DFT results

L12 ThRh3 / GGA-PBE / atomic volume 18 Å³ per atom; vs lab value: volume = 17.73 Å³/atom (diffraction)
AlN: AlN with 2 C and 1 H added, structure 24d66e / PBEsol / energy relative to the starting structure -4.73 eV
ScNi in Pm-3m / r²SCAN / calculated density 5.53 g/cm^3 / signed distance to the hull of all other phases (positive above) -54 meV atom⁻¹ / cohesive energy (E_coh) 4.81 eV atom⁻¹ / density of states at the Fermi energy 0.65 per eV per atom
Cs2NiCuAs2 in Pmc2_1, (011)-oriented surface / r²SCAN / surface energy 0.3 J/m2
Pr2Rh3Ge in R-3m / r²SCAN / atomic volume 19 Å³ per atom
Ca2AcCu2Si2 in C2/m / r²SCAN / magnetization M 0.0 μB/atom
KNa2BN2 in I4/mmm / r²SCAN / E_form -0.7 eV atom⁻¹
Lu3InSe6 in C2/m, (001)-oriented surface / r2SCAN+rVV10 / ionization potential 5.5 eV